r2SCAN predicts that Hf2SnGeO8 (Pmmm) has a volume of 12 Å³/atom.
HISS gives PdZn (No. 59) a volume of 15 Å³/atom. In experiments on PdZn (P4/mmm), the volume is 14.06 Å³/atom (diffraction).
PBEsol predicts that LuTaSe4 (No. 13) (under 1 GPa) has a volume of 23 Å³/atom.
HSE06 predicts that NiCu6Al7 (No. 10) has a volume of 13 Å³/atom.
r2SCAN predicts that Ba2YFe3O8 (P4/mmm) (-2.25% biaxial strain in the (100) plane) has a volume of 13 Å³/atom.
HSE06 gives Hf3ZrO8 (No. 8) a volume of 10 Å³/atom.
HSE06+D3 gives C4H6Cl10Ge4 (No. 2) (+0.5% [010] uniaxial strain) a volume of 21 Å³/atom.
HSE06 gives D019 WCo3 (+1.6% biaxial strain parallel to (10-10)) (remark: doubtful) a volume of 12 Å³/atom. In the lab, unstrained WCo3 (P63/mmc) shows a volume of 11.69 Å³/atom (diffraction).
PBEsol predicts that In2Ga5P5Sb2 (No. 160) (under 1 GPa) has a volume of 24 Å³/atom.
SCAN+rVV10 gives V2W2Mo3 (No. 12) a volume of 15 Å³/atom.
r2SCAN predicts that CrTeO6 (No. 123) has a volume of 12 Å³/atom.
rMS-RPBEl gives ZrTaFe2Ir2Ga2 (No. 115) a volume of 15 Å³/atom.
r2SCAN gives Ta2GaC (No. 166) a volume of 14 Å³/atom.
MACE-MPA-0 (machine-learned potential) predicts that Ca2MgHgAs4 (No. 119) has a volume of 23 Å³/atom.
HSE06 gives Ca2Pd2GaSn3 (No. 8) (under 0.5 GPa) a volume of 22 Å³/atom.
MACE-MPA-0 (machine-learned potential) predicts that ScZrP2 (No. 74) has a volume of 18 Å³/atom.
r2SCAN gives Cr4SbP7 (No. 1) (under 20 GPa) a volume of 12 Å³/atom.
HSE06 gives Pb5CdS6 (No. 164) (under 2 GPa) a volume of 25 Å³/atom.
PET-OMat-S (machine-learned potential) gives LaYIr2Zn (Pmmn) (at 1.5 GPa) a volume of 21 Å³/atom.
PBEsol gives Fe9Al2Pt (No. 164) a volume of 12 Å³/atom.
r2SCAN gives disodium hexafluoroiridate (No. 162) (under 2.5 GPa) a volume of 13 Å³/atom.
PBEsol gives CdBe4S3Te2 (No. 44) a volume of 19 Å³/atom.
HSE06 gives Ag2YGaGeO6 (C2) a volume of 14 Å³/atom.
PBEsol gives Al6GaP4As3 (R3m) (-1.6% biaxial strain in the (0001) plane) a volume of 21 Å³/atom.
HSE06 predicts that Rb2PbBr4 (No. 12) (remark: doubtful: it relaxed to a cell whose proportions differ from the given one's by over 8%) has a volume of 39 Å³/atom.
r2SCAN gives Ca3Sb2P (No. 189) a volume of 30 Å³/atom.
rVV10 predicts that xenon (No. 225) (under 4 GPa) has a volume of 41 Å³/atom.
rVV10 gives C8H14O4 (No. 1) (+1% biaxial strain parallel to (010)) a volume of 8 Å³/atom. Experimentally, unstrained C8H14O4 (P1) has a volume of 8.53 Å³/atom (296 K, diffraction).
r2SCAN predicts that TiMnPtTl (F-43m) (remark: doubtful) has a volume of 17 Å³/atom.
PBEsol predicts that In2Ga2BAs5 (No. 8) (-2% [100] uniaxial strain) has a volume of 22 Å³/atom.
MACE-MPA-0 (machine-learned potential) gives MoCo3Si4 (R3) (+3% biaxial strain in the (10-10) plane) a volume of 12 Å³/atom.
r2SCAN+rVV10 gives Pb6H18F2N2Pd (No. 12) a volume of 15 Å³/atom.